Relaxed structures from a DFT study of interstitial Au in SiC (F-43m)

They can include metastable forms and reference structures, such as a clean host or a free molecule. Learned potentials proposed many of the starting structures, and made any amorphous part.

A periodic cell (AuC36Si36, charge +3), relaxed in r2SCAN:
73
Lattice="0 -4.3567 8.7134 8.7134 0 4.3567 -4.3567 8.7134 0" pbc="T T T"
Si -0.018 -0.033 0.223
C 1.11 1.108 1.115
C -1.049 3.291 1.064
Si 2.206 0.015 2.216
Si 0.024 2.225 2.181
Si -2.137 4.369 2.157
Si 2.186 4.372 2.19
Si -0.021 6.536 2.208
C -1.065 1.133 3.232
C 1.108 -1.086 3.296
C 3.29 1.106 3.284
C 1.117 3.287 3.263
C -1.084 5.442 3.279
C 3.277 5.442 3.302
C 1.035 7.582 3.315
Si 0.047 0.075 4.33
Si -2.137 2.186 4.342
Si 0.041 4.366 4.345
Si 4.35 0.006 4.387
Si 2.208 2.209 4.359
Si 6.556 2.188 4.367
Si 4.386 4.356 4.379
Si -2.159 6.538 4.375
Si 2.179 6.527 4.389
C 1.141 1.118 5.449
C 5.466 1.087 5.442
C -0.997 3.223 5.429
C -3.144 5.222 5.352
C 5.464 5.472 5.447
C 3.274 -1.088 5.481
C 3.295 3.284 5.454
C 1.101 5.446 5.464
C 3.261 7.579 5.526
Si 4.386 -2.162 6.541
Si 2.25 0.077 6.539
Si 0.067 2.175 6.544
Si 4.394 2.182 6.505
Si -1.952 4.317 6.505
Si 2.197 4.362 6.533
Au 0.016 -1.895 6.588
Si 6.543 0.02 6.561
Si 4.387 6.53 6.574
C 5.456 -1.069 7.638
C -1.075 1.15 7.634
C 5.5 3.236 7.556
C -3.295 3.329 7.598
C 1.124 3.291 7.649
C 3.288 5.445 7.64
C -1.057 5.46 7.633
C 3.336 1.162 7.65
C 1.281 -0.814 7.797
Si 4.42 4.311 8.522
Si 2.212 -2.168 8.738
Si 6.547 -2.173 8.721
Si 4.375 0.02 8.719
Si -2.144 2.196 8.747
Si 2.191 2.194 8.716
Si 0.02 4.366 8.731
Si 0.018 0.09 8.758
C 7.497 -0.837 9.653
C 5.451 -3.247 9.824
C 3.293 -1.056 9.821
C 5.452 1.129 9.797
C -1.084 3.295 9.815
C 1.124 1.163 9.858
C 3.323 3.332 9.867
Si 4.365 -2.153 10.917
Si 6.537 0.063 10.921
Si 4.359 2.049 10.913
Si 4.372 4.481 10.903
Si 1.984 4.32 10.951
C 5.478 -1.077 11.984
C 7.529 -3.49 12.099

A periodic cell (AuC36Si36, charge +3, atomic moments summing to 1.2 μB), relaxed in r2SCAN:
73
Lattice="0 -4.3567 8.7134 8.7134 0 4.3567 -4.3567 8.7134 0" pbc="T T T"
Si -0.008 -0.014 0.226
C 1.121 1.109 1.129
C -1.05 3.283 1.078
Si 2.211 0.009 2.216
Si 0.027 2.22 2.19
Si -2.138 4.371 2.16
Si 2.199 4.366 2.198
Si -0.012 6.535 2.202
C -1.073 1.128 3.239
C 1.109 -1.093 3.286
C 3.292 1.099 3.287
C 1.121 3.282 3.271
C -1.077 5.443 3.274
C 3.282 5.448 3.302
C 1.049 7.59 3.311
Si 0.036 0.054 4.32
Si -2.142 2.188 4.347
Si 0.044 4.365 4.345
Si 4.352 0.007 4.387
Si 2.204 2.194 4.363
Si 6.545 2.197 4.384
Si 4.382 4.355 4.38
Si -2.147 6.544 4.358
Si 2.183 6.53 4.387
C -3.138 5.254 5.346
C 5.461 1.089 5.446
C -1.001 3.227 5.432
C 5.464 5.47 5.444
C 3.273 -1.093 5.469
C 1.132 1.092 5.453
C 3.289 3.277 5.453
C 1.1 5.448 5.458
C 3.262 7.589 5.517
Si 4.38 -2.162 6.532
Si 2.252 0.055 6.543
Si 0.063 2.164 6.544
Si 4.385 2.18 6.511
Si -1.948 4.334 6.51
Si 2.191 4.358 6.526
Au 0.017 -1.839 6.566
Si 6.533 0.017 6.56
Si 4.383 6.531 6.564
C 5.434 -1.073 7.617
C -1.074 1.126 7.632
C 5.493 3.241 7.566
C -3.295 3.349 7.595
C 1.122 3.285 7.646
C 3.277 5.449 7.625
C -1.05 5.462 7.64
C 3.327 1.153 7.657
C 1.321 -0.869 7.845
Si 4.41 4.331 8.52
Si 6.514 -2.172 8.688
Si 4.375 0.012 8.723
Si -2.141 2.19 8.743
Si 2.191 2.197 8.715
Si 0.021 4.362 8.728
Si 2.244 -2.169 8.771
Si 0.024 0.069 8.769
C 7.445 -0.88 9.61
C 5.444 -3.246 9.817
C 3.316 -1.064 9.845
C 5.451 1.132 9.798
C -1.08 3.288 9.811
C 1.134 1.155 9.855
C 3.329 3.354 9.872
Si 4.372 -2.155 10.928
Si 6.521 0.047 10.913
Si 4.361 2.07 10.914
Si 1.988 4.341 10.943
Si 4.379 4.535 10.904
C 5.478 -1.081 11.996
C 7.536 -3.449 12.104

A periodic cell (AuC36Si36, charge +2, atomic moments summing to 0.6 μB), relaxed in r2SCAN:
73
Lattice="0 -4.3567 8.7134 8.7134 0 4.3567 -4.3567 8.7134 0" pbc="T T T"
Si -0.022 -0.027 0.223
C 1.114 1.107 1.119
C -1.044 3.293 1.065
Si 2.204 0.014 2.216
Si 0.024 2.225 2.179
Si -2.133 4.368 2.154
Si 2.194 4.372 2.189
Si -0.018 6.535 2.206
C -1.063 1.134 3.23
C 1.106 -1.087 3.294
C 3.291 1.103 3.286
C 1.12 3.286 3.265
C -1.083 5.443 3.278
C 3.28 5.448 3.301
C 1.03 7.581 3.315
Si 0.026 0.062 4.336
Si -2.138 2.184 4.341
Si 0.041 4.364 4.344
Si 4.348 0.005 4.39
Si 2.204 2.2 4.362
Si 6.561 2.19 4.367
Si 4.387 4.357 4.377
Si -2.162 6.541 4.374
Si 2.178 6.528 4.39
C -3.127 5.211 5.332
C 5.464 1.087 5.442
C -0.993 3.22 5.43
C 5.465 5.473 5.445
C 3.266 -1.087 5.478
C 1.138 1.106 5.451
C 3.293 3.282 5.453
C 1.099 5.445 5.463
C 3.261 7.576 5.529
Si 4.376 -2.159 6.538
Si 0.067 2.166 6.544
Si 4.393 2.18 6.508
Si -1.953 4.322 6.501
Si 2.196 4.361 6.533
Au 0.026 -1.87 6.571
Si 6.537 0.017 6.563
Si 2.238 0.062 6.558
Si 4.384 6.529 6.575
C 5.44 -1.077 7.625
C -1.075 1.141 7.634
C 5.501 3.235 7.55
C -3.298 3.342 7.595
C 1.124 3.288 7.649
C 3.285 5.442 7.637
C -1.057 5.459 7.636
C 3.333 1.163 7.651
C 1.303 -0.844 7.826
Si 4.424 4.315 8.523
Si 2.219 -2.155 8.746
Si 6.538 -2.163 8.713
Si 4.374 0.018 8.722
Si -2.142 2.196 8.741
Si 2.196 2.198 8.719
Si 0.02 4.368 8.73
Si 0.038 0.077 8.751
C 7.467 -0.861 9.626
C 5.449 -3.249 9.823
C 3.309 -1.065 9.838
C 5.449 1.135 9.8
C -1.083 3.294 9.814
C 1.128 1.167 9.858
C 3.327 3.349 9.874
Si 4.373 -2.151 10.923
Si 6.543 0.052 10.903
Si 4.361 2.071 10.911
Si 4.372 4.541 10.904
Si 1.987 4.327 10.957
C 5.484 -1.076 11.99
C 7.516 -3.499 12.119

A periodic cell (AuC72Si72, charge +3), relaxed in r2SCAN:
145
Lattice="-8.7134 -6.535 6.535 -8.7134 -6.535 -6.535 8.7134 -6.535 6.535" pbc="T T T"
C -9.793 -7.615 -5.447
Si -6.541 -6.533 -4.353
C -7.632 -7.628 -3.254
C -5.459 -5.447 -3.256
Si -10.893 -8.716 -2.19
Si -6.533 -8.712 -2.181
Si -4.369 -6.535 -2.173
C -7.522 -10.045 -1.201
C -14.159 -11.98 -1.087
C -11.987 -9.797 -1.086
C -3.271 -9.803 -1.086
C -5.462 -7.629 -1.076
C -3.281 -5.45 -1.078
C -9.758 -11.945 -1.045
Si -11.103 -10.947 0.044
Si -6.321 -10.945 -0.044
Si -2.175 -10.887 0.001
Si -8.711 -10.793 -0.002
Si -4.342 -8.696 -0.005
Si 0.002 -8.718 0.001
Au -8.735 -8.451 0.032
Si -6.494 -6.462 -0.01
Si -2.183 -6.536 0.001
Si -4.338 -4.333 0.002
Si -2.156 -2.176 0
C -7.665 -11.944 1.047
C -5.444 -14.147 1.085
C -12.053 -12.047 1.121
C -3.263 -11.981 1.089
C 1.094 -11.973 1.089
C -5.434 -9.798 1.086
C -1.091 -9.789 1.084
C -3.27 -7.617 1.094
C 1.099 -7.639 1.07
C -5.406 -5.396 1.101
C -1.09 -5.449 1.084
C 1.088 -3.274 1.089
C -3.253 -3.248 1.09
C -9.906 -10.05 1.205
C -7.467 -7.369 1.25
Si 0.003 -6.569 2.13
Si 2.203 -4.362 2.149
Si -13.082 -15.25 2.182
Si -8.71 -15.267 2.198
Si -4.351 -15.248 2.18
Si -10.916 -13.098 2.207
Si -6.508 -13.09 2.205
Si -2.159 -13.055 2.174
Si -13.098 -10.894 2.202
Si -4.336 -10.894 2.184
Si 0.008 -10.866 2.156
Si -10.893 -8.711 2.187
Si -6.526 -8.714 2.188
Si -2.181 -8.71 2.173
Si 2.187 -8.712 2.168
Si -4.352 -6.522 2.174
Si -2.181 -4.357 2.158
Si 0.011 -2.161 2.162
Si -8.754 -10.949 2.396
C -1.086 -11.931 3.229
C 1.121 -5.515 3.191
C -9.807 -16.326 3.282
C -5.437 -16.323 3.272
C -11.997 -14.17 3.281
C -7.627 -14.149 3.265
C -3.264 -14.142 3.263
C -9.829 -12.05 3.345
C -5.454 -11.968 3.257
C -11.976 -9.812 3.269
C -7.626 -9.798 3.282
C -3.271 -9.79 3.264
C 1.099 -9.792 3.255
C -9.79 -7.627 3.257
C -5.443 -7.606 3.273
C -1.082 -7.614 3.271
C 3.288 -7.634 3.255
C -3.254 -5.433 3.28
C -1.081 -3.265 3.253
C 3.266 -3.276 3.27
Si 0.048 -4.413 4.14
Si 0.019 -12.995 4.315
Si -2.177 -10.877 4.347
Si 0.002 -8.731 4.337
Si -2.199 -6.555 4.332
Si 2.206 -6.563 4.33
Si 4.388 -4.359 4.334
Si -8.717 -17.402 4.381
Si -10.896 -15.247 4.369
Si -6.528 -15.245 4.364
Si -8.711 -13.104 4.406
Si -4.355 -13.059 4.362
Si -10.911 -10.897 4.388
Si -6.526 -10.891 4.378
Si 2.183 -10.87 4.354
Si -8.719 -8.696 4.374
Si -4.357 -8.712 4.356
Si 4.372 -8.715 4.356
Si -6.548 -6.519 4.362
Si -4.373 -4.358 4.352
C -1.235 -13.91 5.284
C -9.802 -18.509 5.448
C -5.439 -14.152 5.442
C -3.301 -11.932 5.434
C 1.098 -11.943 5.443
C -9.796 -9.809 5.447
C -5.454 -9.783 5.446
C -1.089 -9.793 5.441
C 3.282 -9.793 5.445
C -7.628 -7.615 5.447
C 1.11 -7.646 5.429
C 5.475 -7.64 5.44
C 3.343 -5.512 5.415
C -7.619 -16.324 5.452
C -9.807 -14.173 5.466
C -7.617 -11.984 5.451
C -3.264 -7.611 5.452
Si -8.71 -19.59 6.536
Si -6.534 -17.421 6.536
Si -4.366 -15.23 6.542
Si -6.526 -13.071 6.536
Si -2.211 -12.997 6.546
Si -8.71 -10.897 6.535
Si -4.368 -10.868 6.535
Si 0.002 -10.874 6.534
Si -6.553 -8.71 6.536
Si -2.192 -8.732 6.532
Si 2.198 -8.732 6.54
Si 0.002 -6.705 6.536
Si -4.405 -6.568 6.539
Si 4.409 -6.567 6.533
C -5.437 -16.337 7.622
C -3.246 -14.163 7.613
C -5.428 -11.984 7.614
C -1.092 -11.941 7.629
C -3.278 -9.792 7.628
C 1.094 -9.795 7.629
C -5.471 -7.64 7.632
C -1.106 -7.646 7.643
Si -4.34 -13.07 8.71
Si -2.179 -10.869 8.717
Si 2.184 -10.877 8.723
Si -0.013 -12.995 8.756
C -3.25 -11.981 9.792
C 1.091 -11.93 9.842
Si -2.169 -13.068 10.89

A periodic cell (AuC72Si72, charge +2, atomic moments summing to 0.6 μB), relaxed in r2SCAN:
145
Lattice="-8.7134 -6.535 6.535 -8.7134 -6.535 -6.535 8.7134 -6.535 6.535" pbc="T T T"
C -9.795 -7.617 -5.447
Si -6.546 -6.536 -4.351
C -7.634 -7.63 -3.255
C -5.462 -5.449 -3.255
Si -10.906 -8.704 -2.195
Si -6.534 -8.712 -2.18
Si -4.372 -6.538 -2.171
C -7.5 -10.054 -1.216
C -14.162 -11.982 -1.086
C -11.996 -9.799 -1.088
C -3.271 -9.805 -1.088
C -5.46 -7.63 -1.076
C -3.283 -5.45 -1.079
C -9.756 -11.929 -1.04
Si 0.001 -13.058 0.001
Si -11.105 -10.94 0.05
Si -6.323 -10.94 -0.048
Si -2.177 -10.889 0.001
Si -8.714 -10.729 0
Si -4.345 -8.699 -0.004
Si 0 -8.72 0.001
Au -8.716 -8.426 0.007
Si -6.503 -6.479 0.009
Si -2.186 -6.537 0
Si 0.001 -4.363 0
Si -4.344 -4.336 0.006
Si -2.159 -2.178 0.001
C -7.671 -11.928 1.043
C -9.815 -14.175 1.107
C -5.457 -14.146 1.077
C -12.058 -12.049 1.121
C -3.264 -11.983 1.089
C 1.091 -11.974 1.089
C -5.43 -9.8 1.089
C -1.092 -9.79 1.084
C -3.271 -7.618 1.095
C 1.097 -7.641 1.072
C -1.094 -5.451 1.083
C -5.407 -5.399 1.101
C 1.086 -3.275 1.088
C -3.258 -3.248 1.088
C -9.927 -10.054 1.218
C -7.442 -7.401 1.274
Si 0.001 -6.569 2.131
Si 2.202 -4.362 2.149
Si -10.917 -13.096 2.205
Si -6.515 -13.082 2.199
Si -2.167 -13.06 2.178
Si -13.101 -10.896 2.204
Si -4.337 -10.892 2.184
Si 0.001 -10.871 2.159
Si -10.893 -8.711 2.183
Si -6.519 -8.703 2.196
Si -2.184 -8.711 2.174
Si 2.184 -8.716 2.171
Si -4.355 -6.525 2.18
Si -2.184 -4.355 2.159
Si 0.007 -2.164 2.165
Si -8.76 -10.939 2.393
C -3.285 -14.152 3.247
C -1.086 -11.936 3.23
C 1.117 -5.514 3.189
C -9.807 -16.33 3.278
C -5.443 -16.326 3.27
C -11.998 -14.17 3.28
C -7.628 -14.147 3.263
C -9.829 -12.049 3.346
C -5.457 -11.967 3.257
C -11.981 -9.812 3.27
C -7.625 -9.799 3.286
C -3.269 -9.792 3.267
C 1.095 -9.795 3.258
C -9.791 -7.629 3.257
C -5.427 -7.616 3.289
C -1.085 -7.612 3.273
C 3.285 -7.635 3.256
C -3.255 -5.432 3.28
C -1.087 -3.265 3.251
C 3.268 -3.277 3.266
Si 0.048 -4.405 4.144
Si -0.003 -13.014 4.326
Si -2.179 -10.883 4.348
Si -0.002 -8.73 4.34
Si 2.203 -6.561 4.331
Si -2.197 -6.547 4.338
Si 4.388 -4.361 4.333
Si -8.714 -17.406 4.377
Si -10.896 -15.25 4.365
Si -6.529 -15.245 4.362
Si -8.713 -13.104 4.406
Si -4.356 -13.062 4.357
Si -10.914 -10.897 4.387
Si -6.527 -10.889 4.377
Si 2.174 -10.881 4.361
Si -8.72 -8.698 4.372
Si -4.35 -8.709 4.362
Si 4.367 -8.718 4.357
Si -6.545 -6.523 4.359
Si -4.376 -4.356 4.353
C -1.269 -13.939 5.262
C -9.804 -18.51 5.447
C -5.442 -14.153 5.442
C 1.094 -11.958 5.446
C -3.305 -11.934 5.435
C -9.798 -9.811 5.448
C -5.454 -9.783 5.449
C -1.089 -9.796 5.443
C 3.275 -9.796 5.445
C -7.63 -7.615 5.447
C 1.102 -7.64 5.43
C 5.473 -7.642 5.441
C 3.345 -5.514 5.416
C -7.621 -16.324 5.452
C -9.809 -14.175 5.465
C -7.617 -11.986 5.452
C -3.255 -7.611 5.46
Si -6.536 -17.423 6.535
Si -4.368 -15.233 6.541
Si -6.526 -13.073 6.537
Si -2.208 -13.014 6.527
Si -4.368 -10.871 6.531
Si 0.001 -10.886 6.535
Si -6.554 -8.712 6.535
Si -2.187 -8.731 6.535
Si 2.188 -8.731 6.536
Si 0 -6.68 6.536
Si -4.405 -6.569 6.54
Si 4.406 -6.568 6.532
C -5.441 -16.339 7.624
C -3.252 -14.164 7.612
C -5.429 -11.985 7.615
C -1.091 -11.957 7.625
C -3.274 -9.795 7.627
C 1.09 -9.798 7.628
C -5.473 -7.642 7.631
Si -4.34 -13.073 8.707
Si 0.005 -13.014 8.745
Si -2.173 -10.88 8.71
Si 2.181 -10.882 8.723
Si -4.367 -8.718 8.714
Si 0.004 -8.731 8.73
Si 4.351 -8.709 8.709
C -3.25 -11.983 9.79
C 1.088 -11.934 9.841
Si -2.168 -13.072 10.887

A periodic cell (AuC36Si36, charge +3), relaxed in HSE06 with forces of up to 0.16 eV/Å left:
73
Lattice="0 -4.3567 8.7134 8.7134 0 4.3567 -4.3567 8.7134 0" pbc="T T T"
Si -0.021 -0.036 0.228
C 1.107 1.109 1.115
C -1.053 3.293 1.061
Si 2.205 0.016 2.217
Si 0.022 2.231 2.177
Si -2.138 4.373 2.155
Si 2.182 4.372 2.183
Si -0.029 6.536 2.206
C -1.058 1.134 3.235
C 1.108 -1.085 3.299
C 3.29 1.107 3.283
C 1.118 3.289 3.264
C -1.09 5.444 3.285
C 3.273 5.436 3.299
C 1.029 7.576 3.317
Si 0.054 0.08 4.333
Si -2.135 2.182 4.346
Si 0.041 4.369 4.345
Si 4.351 0.01 4.387
Si 2.211 2.212 4.357
Si 6.555 2.191 4.361
Si 4.386 4.357 4.38
Si -2.161 6.542 4.381
Si 2.18 6.527 4.388
C 1.144 1.124 5.449
C 5.475 1.084 5.439
C -0.99 3.22 5.429
C -3.15 5.223 5.359
C 5.464 5.475 5.444
C 3.28 -1.089 5.483
C 3.298 3.283 5.454
C 1.106 5.445 5.465
C 3.26 7.573 5.532
Si 4.393 -2.161 6.544
Si 2.253 0.08 6.533
Si 0.071 2.175 6.548
Si 4.398 2.178 6.502
Si -1.947 4.316 6.503
Si 2.201 4.36 6.535
Au 0.013 -1.906 6.591
Si 6.547 0.019 6.566
Si 4.391 6.529 6.578
C 5.467 -1.075 7.648
C -1.081 1.16 7.636
C 3.339 1.159 7.649
C 5.508 3.229 7.553
C -3.301 3.335 7.593
C 3.291 5.444 7.642
C -1.056 5.462 7.633
C 1.128 3.292 7.652
C 1.264 -0.812 7.782
Si 4.425 4.306 8.517
Si 2.2 -2.171 8.727
Si 6.559 -2.177 8.731
Si 4.375 0.015 8.719
Si -2.151 2.206 8.747
Si 2.193 2.192 8.715
Si 0.02 4.366 8.729
Si 0.009 0.098 8.756
C 7.512 -0.836 9.669
C 5.448 -3.245 9.823
C 3.283 -1.062 9.811
C 5.452 1.123 9.799
C -1.086 3.299 9.813
C 1.119 1.166 9.855
C 3.322 3.336 9.867
Si 4.36 -2.151 10.913
Si 6.538 0.066 10.93
Si 4.355 2.047 10.912
Si 4.368 4.477 10.9
Si 1.976 4.318 10.952
C 5.473 -1.077 11.98
C 7.534 -3.49 12.093

A periodic cell (AuC36Si36, charge +2, net moment 1 μB), relaxed in HSE06 with forces of up to 0.11 eV/Å left:
73
Lattice="0 -4.3567 8.7134 8.7134 0 4.3567 -4.3567 8.7134 0" pbc="T T T"
Si -0.027 -0.029 0.227
C 1.111 1.107 1.12
C -1.041 3.297 1.067
Si 2.201 0.013 2.217
Si 0.023 2.227 2.18
Si -2.135 4.372 2.152
Si -0.024 6.536 2.205
C -1.059 1.133 3.234
C 1.104 -1.088 3.294
C 3.288 1.104 3.285
C 1.122 3.289 3.264
C -1.088 5.445 3.282
C 3.278 5.445 3.299
C 1.023 7.578 3.319
Si 0.03 0.061 4.34
Si -2.139 2.182 4.344
Si 0.042 4.366 4.345
Si 4.345 0.01 4.392
Si 2.205 2.202 4.362
Si 6.565 2.197 4.365
Si 4.389 4.357 4.375
Si -2.165 6.545 4.379
Si 2.181 6.53 4.388
C -3.134 5.214 5.338
C 5.473 1.087 5.438
C -0.988 3.218 5.429
C 5.466 5.476 5.441
C 3.271 -1.09 5.479
C 1.14 1.109 5.451
C 3.295 3.284 5.45
C 1.104 5.446 5.462
C 3.259 7.572 5.535
Si 4.381 -2.159 6.539
Si 0.073 2.168 6.546
Si 4.394 2.177 6.503
Si -1.949 4.32 6.499
Si 2.199 4.36 6.533
Au 0.026 -1.877 6.571
Si 6.539 0.017 6.568
Si 2.239 0.062 6.556
Si 4.386 6.525 6.577
C 5.505 3.23 7.545
C 5.445 -1.082 7.631
C -1.075 1.148 7.632
C 3.336 1.163 7.65
C -3.302 3.349 7.591
C 3.285 5.441 7.64
C -1.055 5.46 7.635
C 1.127 3.291 7.652
C 1.292 -0.848 7.814
Si 4.427 4.31 8.518
Si 2.21 -2.158 8.739
Si 6.544 -2.164 8.722
Si 4.374 0.015 8.722
Si 0.035 0.081 8.746
Si -2.146 2.201 8.736
Si 2.197 2.196 8.719
Si 0.019 4.367 8.73
C 7.479 -0.864 9.64
C 5.446 -3.247 9.824
C 3.304 -1.073 9.83
C 5.449 1.131 9.803
C -1.087 3.295 9.811
C 1.124 1.169 9.858
C 3.325 3.353 9.874
Si 4.37 -2.15 10.923
Si 2.195 0.014 10.896
Si 6.544 0.053 10.909
Si 4.359 2.071 10.91
Si 4.369 4.537 10.903
Si 1.979 4.325 10.96
C 5.482 -1.078 11.987
C 7.519 -3.495 12.113

A periodic cell (AuC36Si36, charge +3, net moment 2 μB), relaxed in HSE06 with forces of up to 0.10 eV/Å left:
73
Lattice="0 -4.3567 8.7134 8.7134 0 4.3567 -4.3567 8.7134 0" pbc="T T T"
Si -0.014 -0.014 0.23
C 1.118 1.11 1.13
C -1.049 3.286 1.081
Si 2.209 0.009 2.216
Si 0.027 2.223 2.192
Si -2.14 4.375 2.159
Si 2.198 4.364 2.19
Si -0.018 6.534 2.199
C -1.068 1.128 3.245
C 1.105 -1.091 3.285
C 3.291 1.098 3.285
C 1.123 3.284 3.272
C -1.081 5.445 3.279
C 3.279 5.444 3.298
C 1.043 7.587 3.31
Si 0.039 0.053 4.326
Si 0.043 4.367 4.345
Si 4.354 0.01 4.386
Si -2.142 2.185 4.352
Si 2.207 2.195 4.363
Si 6.549 2.201 4.383
Si 4.382 4.355 4.379
Si 2.184 6.53 4.384
Si -2.152 6.55 4.359
C 5.469 1.088 5.445
C -0.995 3.223 5.433
C -3.145 5.261 5.353
C 5.462 5.473 5.44
C 3.274 -1.092 5.467
C 1.134 1.095 5.453
C 3.292 3.277 5.453
C 1.104 5.447 5.458
C 3.258 7.585 5.52
Si 4.38 -2.162 6.53
Si 2.251 0.054 6.541
Si 0.066 2.163 6.548
Si 4.388 2.177 6.51
Si -1.944 4.333 6.507
Si 2.194 4.356 6.526
Au 0.019 -1.837 6.566
Si 6.536 0.017 6.565
Si 4.383 6.53 6.564
C 5.436 -1.079 7.618
C -1.078 1.133 7.633
C 5.5 3.237 7.564
C 1.127 3.284 7.648
C -3.301 3.358 7.59
C 3.278 5.448 7.626
C -1.048 5.462 7.639
C 3.327 1.15 7.655
C 1.313 -0.873 7.839
Si 4.416 4.329 8.516
Si 6.518 -2.175 8.692
Si 4.375 0.008 8.723
Si -2.148 2.197 8.739
Si 2.196 2.196 8.718
Si 0.021 4.358 8.726
Si 2.24 -2.172 8.768
Si 0.018 0.071 8.765
C 7.452 -0.885 9.619
C 5.442 -3.247 9.815
C 3.315 -1.072 9.842
C 5.451 1.126 9.802
C -1.085 3.29 9.808
C 1.13 1.155 9.852
C 3.33 3.362 9.873
Si 4.373 -2.157 10.929
Si 6.524 0.046 10.92
Si 4.36 2.07 10.912
Si 1.983 4.341 10.946
Si 4.376 4.537 10.903
C 5.478 -1.082 11.996
C 7.542 -3.442 12.097

A periodic cell (AuC36Si36, charge +3), relaxed in DD-RSH-CAM with forces of up to 0.10 eV/Å left:
73
Lattice="0 -4.3567 8.7134 8.7134 0 4.3567 -4.3567 8.7134 0" pbc="T T T"
Si -0.022 -0.038 0.228
C 1.107 1.108 1.116
C -1.053 3.292 1.06
Si 2.204 0.015 2.217
Si 0.022 2.231 2.177
Si -2.139 4.372 2.155
Si 2.182 4.372 2.184
Si -0.03 6.535 2.207
C -1.06 1.135 3.234
C 1.108 -1.086 3.3
C 3.29 1.106 3.283
C 1.117 3.288 3.264
C -1.09 5.443 3.285
C 3.273 5.436 3.3
C 1.028 7.574 3.316
Si 0.055 0.082 4.331
Si -2.136 2.184 4.347
Si 0.042 4.369 4.346
Si 4.35 0.008 4.386
Si 2.211 2.212 4.357
Si 6.556 2.189 4.359
Si 4.387 4.356 4.379
Si -2.162 6.54 4.382
Si 2.182 6.527 4.388
C 1.145 1.124 5.449
C 5.474 1.083 5.438
C -0.988 3.219 5.429
C -3.149 5.218 5.357
C 5.463 5.475 5.444
C 3.279 -1.09 5.483
C 3.298 3.283 5.454
C 1.107 5.445 5.465
C 3.261 7.571 5.534
Si 4.393 -2.162 6.544
Si 2.254 0.081 6.532
Si 0.072 2.175 6.548
Si 4.398 2.177 6.5
Si -1.947 4.314 6.502
Si 2.202 4.36 6.535
Au 0.013 -1.896 6.589
Si 6.547 0.019 6.565
Si 4.391 6.528 6.579
C 5.466 -1.075 7.647
C -1.081 1.161 7.636
C 3.339 1.16 7.65
C 5.507 3.228 7.55
C -3.3 3.335 7.593
C 3.292 5.443 7.643
C -1.056 5.462 7.632
C 1.128 3.292 7.652
C 1.272 -0.803 7.791
Si 4.426 4.304 8.517
Si 2.201 -2.172 8.728
Si 6.559 -2.178 8.731
Si 4.375 0.015 8.719
Si -2.151 2.205 8.747
Si 2.194 2.193 8.716
Si 0.02 4.366 8.729
Si 0.008 0.1 8.758
C 7.504 -0.824 9.661
C 5.449 -3.246 9.823
C 3.284 -1.063 9.812
C 5.451 1.124 9.798
C -1.086 3.299 9.813
C 1.12 1.167 9.856
C 3.322 3.336 9.867
Si 4.361 -2.152 10.913
Si 6.535 0.069 10.93
Si 4.355 2.048 10.912
Si 4.369 4.478 10.9
Si 1.977 4.316 10.953
C 5.474 -1.078 11.98
C 7.532 -3.496 12.095

A periodic cell (AuC36Si36, charge +2, net moment 1 μB), relaxed in DD-RSH-CAM:
73
Lattice="0 -4.3567 8.7134 8.7134 0 4.3567 -4.3567 8.7134 0" pbc="T T T"
Si -0.027 -0.031 0.227
C 1.111 1.106 1.12
C -1.04 3.297 1.065
Si 2.201 0.012 2.217
Si 0.023 2.227 2.179
Si -2.135 4.372 2.152
Si -0.025 6.535 2.206
C -1.061 1.135 3.233
C 1.103 -1.088 3.295
C 3.288 1.103 3.285
C 1.122 3.288 3.264
C -1.088 5.444 3.283
C 3.278 5.444 3.299
C 1.022 7.577 3.319
Si 0.029 0.064 4.338
Si -2.139 2.184 4.345
Si 0.042 4.366 4.345
Si 4.345 0.008 4.391
Si 2.205 2.202 4.362
Si 6.566 2.195 4.364
Si 4.39 4.356 4.374
Si -2.167 6.543 4.38
Si 2.182 6.531 4.387
C -3.132 5.208 5.337
C 5.473 1.086 5.437
C -0.986 3.217 5.43
C 3.295 3.283 5.45
C 5.466 5.476 5.441
C 3.269 -1.09 5.48
C 1.14 1.108 5.451
C 1.104 5.447 5.461
C 3.26 7.571 5.537
Si 4.381 -2.16 6.539
Si 0.074 2.168 6.546
Si 4.394 2.177 6.501
Si -1.949 4.318 6.499
Si 2.2 4.36 6.533
Au 0.026 -1.869 6.57
Si 6.539 0.017 6.568
Si 2.24 0.064 6.556
Si 4.386 6.524 6.578
C 5.505 3.229 7.543
C 5.444 -1.082 7.63
C -1.074 1.148 7.631
C 3.336 1.164 7.65
C -3.302 3.348 7.591
C 3.285 5.441 7.641
C -1.055 5.46 7.635
C 1.127 3.291 7.652
C 1.3 -0.84 7.822
Si 4.427 4.308 8.519
Si 2.21 -2.158 8.74
Si 6.544 -2.163 8.722
Si 4.373 0.015 8.723
Si 0.036 0.084 8.748
Si -2.145 2.201 8.736
Si 2.197 2.197 8.719
Si 0.019 4.367 8.73
C 7.47 -0.854 9.632
C 5.446 -3.248 9.824
C 3.305 -1.073 9.831
C 5.447 1.133 9.802
C -1.087 3.295 9.812
C 1.125 1.17 9.859
C 3.325 3.353 9.875
Si 4.37 -2.151 10.923
Si 2.195 0.014 10.896
Si 6.541 0.056 10.908
Si 4.358 2.073 10.91
Si 4.369 4.537 10.903
Si 1.98 4.324 10.961
C 5.484 -1.079 11.987
C 7.518 -3.501 12.115
